## wolframite-type gallium tantalate in P2/c, no. 13, P on the Ga site (P_Ga), 1/4 substitution
HSE06 hybrid DFT results
calculated largest Eg near the Fermi energy: 2.716 eV
calculated HOMO-LUMO gap: 2.716 eV
measured: undoped GaTaO4 (P2/c): band gap 4.61 eV (powder, diffuse reflectance)

## Rb2KTlBr4 in P2/m, no. 10, Cl on the Br site (Cl_Br) (next to 2 K, 3 Rb and 1 Tl), 1/16 substitution
LC-ωPBE results
calculated largest Eg near the Fermi energy: 9.387 eV
calculated HOMO-LUMO gap: 9.387 eV

## CaZnO2 in Pnma, neutral O vacancy (5-fold site), 32-atom cell
HSE06 hybrid DFT results
calculated largest Eg near the Fermi energy: 2.752 eV
calculated HOMO-LUMO gap: 2.752 eV

## AgCd2GaS4 in Pmn21, no. 31, Pb on the Ga site (Pb_Ga), 1/4 substitution
PBE0 results
remark: doubtful
calculated largest Eg near the Fermi energy: 1.162 eV
measured: undoped AgCd2GaS4 (orthorhombic, Pmn21): optical gap 2.15 eV (300 K)

## Ba2SeTe in R-3m, no. 166, Cl on the Te site (Cl_Te), 1/7 substitution
r2SCAN+D3(BJ)-ATM results
calculated largest Eg near the Fermi energy: 2.081 eV
calculated HOMO-LUMO gap: 0.000 eV

## wolframite-type magnesium molybdate
DSH results
calculated largest Eg near the Fermi energy: 5.213 eV
calculated HOMO-LUMO gap: 5.213 eV
measured: MgMoO4 (C2/m): band gap 4.97 eV (single crystal, optical absorption edge)

## Y3Sc5N8 in Pm, no. 6, neutral vacancy on the N sublattice (V_N) (site 1 of 8), 32-atom host supercell
HSE06 hybrid DFT results
calculated largest Eg near the Fermi energy: 0.540 eV
calculated HOMO-LUMO gap: 0.000 eV

## thortveitite-type indium disilicate
HSE06 hybrid DFT results
calculated largest Eg near the Fermi energy: 4.741 eV
calculated HOMO-LUMO gap: 4.741 eV

## SnGe2Si5 in P-42m, no. 111, neutral Cu interstitial (Cu_i), 32-atom host supercell
HSE06 hybrid DFT results
calculated largest Eg near the Fermi energy: 0.347 eV
calculated HOMO-LUMO gap: 0.000 eV

## MgVO2 in I41/amd
SOGGA11-X results
calculated largest Eg near the Fermi energy: 5.365 eV
calculated HOMO-LUMO gap: 5.365 eV
max. atomic spin moment ms: 2.630 μB

## Hg2Zn3SeTe4 in Cm, no. 8, S on the Te site (S_Te) (site 3 of 4), 1/12 substitution
HSEsol results
calculated largest Eg near the Fermi energy: 0.414 eV
calculated HOMO-LUMO gap: 0.414 eV

## BiSeBr, neutral Se vacancy in a sheet, 36-atom cell
HSE12s results
calculated largest Eg near the Fermi energy: 1.312 eV
calculated HOMO-LUMO gap: 1.312 eV

## MgZrIrAl in F-43m
DD-r2SCANH results
calculated largest Eg near the Fermi energy: 1.393 eV
calculated HOMO-LUMO gap: 1.393 eV

## Y3MoO6 in R-3, no. 148, W on the Mo site (W_Mo) (site 2 of 2), 1/4 substitution
r2SCAN meta-GGA results
calculated largest Eg near the Fermi energy: 1.515 eV
calculated HOMO-LUMO gap: 1.515 eV

## MgAl2O4 spinel in Fd-3m
LC-ωPBE results
calculated largest Eg near the Fermi energy: 12.88 eV
calculated HOMO-LUMO gap: 12.88 eV

## NaAg2SbBr6 in R3, no. 146, neutral vacancy on the Br sublattice (V_Br) (site 1 of 2), 30-atom host supercell
r2SCAN+D3(BJ)-ATM results
calculated largest Eg near the Fermi energy: 1.041 eV
calculated HOMO-LUMO gap: 1.041 eV